DFT results

According to DFT (PBE), Mg3ZnN (R-3m) has a D(E) averaged from about 0.4 eV below to about 0.4 eV above EF of 0.315 states/eV per atom.
At the MACE-MPA-0 (machine-learned potential) level, a neutral O vacancy (site 1 of 2) in GaAl3O6 (R3) (40-atom cell, from the pure elements) shows a formation enthalpy of 7.5 eV.
According to DFT (PBEsol), a neutral O interstitial in VNbO4 (Imm2) (24-atom cell) has a greatest distance moved by any host atom of 0.421 angstrom.
At the SCAN level, In3GaSe3S (P3m1) shows a theoretical max. energy gap near EF of 0.659 eV and a theoretical occupied-unoccupied gap of 0.659 eV.
At the DFT (PBEsol) level, neutral antisite In on the Ga sublattice (In_{Ga}) (4-fold site) in InGa2AlO6 (Cm) (supercell size: 30 atoms) shows a theoretical max. energy gap near EF of 1.834 eV and a theoretical occupied-unoccupied gap of 1.834 eV.
At the DFT (PBE) level, the (1 0 0) SrCaH4 surface (Pmn2_1) (3.7 Å thick layer) shows a film thickness t from the outermost nuclear positions of 2.557 angstrom and a min. internuclear distance of 2.231 angstrom.
According to optB88-vdW, a neutral Ti interstitial in TiCoGe2Si2 (R3m) (24-atom cell) has a D(E) averaged from about 0.4 eV below to about 0.4 eV above EF of 0.489 states/eV per atom.
According to DFT-LDA, the (1 1 0) rocksalt ZrC surface (Fm-3m) (9.9 Å thick layer) has a theoretical bandgap energy of 0.0 eV.
According to DFT (PBE), a sheet of HfZrSn2Se8 (remark: doubtful: it includes the strain energy of another functional's geometry) has a mixing energy relative to isostructural ZrSnSe4 and HfSnSe4 sheets of 0.099 meV atom⁻¹.
According to DFT (PBEsol), the (1 0 0) CoPdGeSi surface (P2_1) (9.4 Å thick layer) has a theoretical bandgap energy of 0.0 eV.
According to PET-OMat-S (machine-learned potential), the (1 0 0) TiNiSi2 surface (Pmn2_1) (7.6 Å thick layer) has a surface formation energy of 1.4 J m⁻².
According to SevenNet-l3i5 (machine-learned potential), the (11-20) CoAgAs2 surface (P-3m1) (3.8 Å thick layer) has a surface formation energy of 0.7 J m⁻².
At the rVV10 level, WMoO6 (Pmc2_1) shows a softest optical mode frequency at q = 0 (negative if unstable) of 42.65 cm⁻¹.
According to r2SCAN meta-GGA, the (1 0 0) ThAgPO surface (P4/nmm) (4.0 Å thick layer) has an ionization energy of 4.1 eV.
According to DFT (PBE), the (001) surface of rock-salt ScSb (Fm-3m) (14.7 Å film) has a work function φ of 4.3 eV.
According to DFT (PBEsol), the (0 0 1) Na2Be2O3 surface (P2_1/c) (9.8 Å thick layer) has a surface formation energy of 0.8 J m⁻².
According to DFT (PBE), the (1 1 0) chalcopyrite CdGeAs2 surface (I-42d) (6.3 Å thick layer) has an electron affinity of 4.6 eV.
According to r2SCAN meta-GGA, a neutral B vacancy (V_{B}) in TaB (Cmcm) (supercell size: 28 atoms) has a D(E) averaged from about 0.4 eV below to about 0.4 eV above EF of 0.243 states/eV per atom.
According to DFT (PBE), Al6Ga2PAs7 (Cm) has an average nearest-neighbor distance around Ga (CN = 4) of 2.473 angstrom and an average nearest-neighbor distance around Al (CN = 4) of 2.471 angstrom.
According to DFT (PBEsol), the (1 0 0) monoclinic AlNbO4 surface (11.6 Å thick layer) has an ionization energy of 7.7 eV.
At the WC level, the (100) surface of beta-Ga2O3 (C2/m) (6.1 Å film) shows an electron affinity of 5.1 eV. Measurements on it find an electron affinity of 4 eV (single crystal, (100) face, photoemission spectroscopy).
According to DFT (PBE), the (1 0 0) MnP-type WP surface (11.5 Å thick layer) has a theoretical bandgap energy of 0.0 eV. Measurements on bulk WP (Pnma) find a band gap of 0 eV (a metal, no gap).
According to PET-OMat-S (machine-learned potential), a neutral Mo vacancy (site 1 of 2) in MoSi2C3 (P3m1) (48-atom cell, from the pure elements) has a formation enthalpy of 3.1 eV.
At the BLYP level, LiAg2 (P2/m) shows a D(E) averaged from about 0.4 eV below to about 0.4 eV above EF of 0.260 states/eV per atom.
At the rev-vdW-DF2 level, Zr at the Ta position (Zr_{Ta}) in TaNbCo6 (Fm-3m) (1 of 4 replaced) shows a D(E) averaged from about 0.4 eV below to about 0.4 eV above EF of 1.083 states/eV per atom.
At the PBE+D3(BJ) level, a 2D slab of SnZnTe2 (R3m) (3L) shows an average nearest-neighbor distance of 2.711 angstrom, a distance between the outermost atomic planes of 21.50 angstrom and a mean interlayer d-spacing of 8.211 angstrom.
At the PET-OMat-S (machine-learned potential) level, Nb substituting for Ti in TiTaSi4 (F222) (1 in 6) shows a substitutional energy of 0.0 eV.
At the r2SCAN meta-GGA level, the (0001) Re2Cr surface (P-3m1) (19.7 Å thick layer) (remark: doubtful) shows a theoretical bandgap energy of 0.0 eV.
According to DFT (PBE), a neutral O vacancy (V_{O}) in ZnO (Immm) ((110)-oriented, in-plane biaxial strain of -1%, supercell size 32 atoms) has an average nearest-neighbor outward relaxation at the defect site of -0.065 angstrom and a greatest distance moved by any host atom of 0.071 angstrom.
According to DFT (PBEsol), Ti at the Hf position (Ti_{Hf}) in HfTe2 (Fd-3m) (1 of 16 replaced) has a substitutional energy of 0.5 eV.
According to DFT-LDA, BaNi2PAs (I4mm) (remark: doubtful: it includes the strain energy of another functional's geometry) has a formation energy per atom of -0.8 eV atom⁻¹.
According to r2SCAN meta-GGA, Ge5Si2C5 (Pm) has an atomic volume of 13 Å3/atom.